DFT results

compound	symmetry	case	method	remark	result	measured
Ag1 Al1 Mg1 Se3	Cm	-1% uniaxial strain parallel to [010]	DFT-HSE06	-	lattice parameter along the a axis 13.80 Å; lattice parameter b 4.022 Å; c-axis length 6.065 Å; D_calc 4.345 g/cc; nearest-neighbor distance averaged over all atoms 2.450 Å; shortest Mg–neighbor distance in the first coordination shell 2.531 Å	-
Fe1 Pb2 Rh4 Zn1	P4/mmm	-	DFT-r2SCAN	-	magnetization M 0.5 Bohr magnetons per atom	-
Al1 Ir1 Mg1 Ti1	F-43m	-	DFT-r2SCAN	-	formation energy per atom -0.8 eV per atom	-
Sc3TiSn2N2	P3m1	-1.6% biaxial strain in the (0001) plane	DFT-HSE06	-	electronic density of states near the Fermi level (within about 0.2 eV) 0.292 states/eV per atom; strain energy per atom 7.901 meV/atom; mean biaxial stress (tension positive) -5.078 GPa	-
Se8 Sn3 Zr1	P-3m1	-	DFT (LDA)	doubtful: it includes the strain energy of another functional's geometry	formation energy per atom -0.5 eV per atom	-
Al3 Co1 Si2 Y3	P-62m	[0001], [1-100] shear strain component = +4.5%	WC	-	electronic density of states near the Fermi level (within about 0.2 eV) 0.291 states/eV per atom	-
ε-Ag₃Sn	-	biaxial ε∥ = +2%, (100) plane	DFT-r2SCAN	-	volume 19 Å³ per atom	unstrained Ag3Sn (Pmmn): volume 18.49 Å³/atom (diffraction)
In2ZnN	Cmcm	-3% uniaxial strain along [100]	DFT-r2SCAN	-	lattice parameter along the a axis 3.252 Å; lattice parameter b 16.53 Å; c-axis length 4.959 Å; D_calc 7.701 g/cc; nearest-neighbor distance averaged over all atoms 2.395 Å; shortest In–neighbor distance in the first coordination shell 2.265 Å	-
LiMgPtPb	F-43m	-	DFT-r2SCAN	-	volume 18 Å³ per atom	-
Cd1 Hf1 N2	I4₁/amd	-	PET-OMat-S (machine-learned potential)	-	volume 13 Å³ per atom	-
Ba2IrAu	R3m	-2.4% biaxial strain in the (0001) plane	DFT (LDA)	doubtful: the average over energy may be far from the value at the Fermi level itself, and can even change the other way	electronic density of states near the Fermi level (within about 0.2 eV) 0.744 states/eV per atom	-
Pb2 V1	P6₂22	-	DFT-r2SCAN	not the ground state	volume 25 Å³ per atom	-
Ge8 Pb1 Si3	P3m1	-	GFN1-xTB (tight binding)	-	frequency of the lowest Γ-point optical mode (negative values denote imaginary frequencies) 19.17 cm⁻¹	-
Ni1 Pd1	Cmcm	in the ferromagnetic phase	RPA@PBEsol	doubtful: it includes the strain energy of another functional's geometry	formation energy per atom 0.0 eV per atom	-
Hf4MoSi3	I4/mcm	-	SevenNet-l3i5 (machine-learned potential)	-	frequency of the lowest Γ-point optical mode (negative values denote imaginary frequencies) 70.44 cm⁻¹	-
Pt3 S3 Se5 Sn1	Pm	biaxial ε∥ = -1%, (001) plane	rev-vdW-DF2	-	volume 21 Å³ per atom	-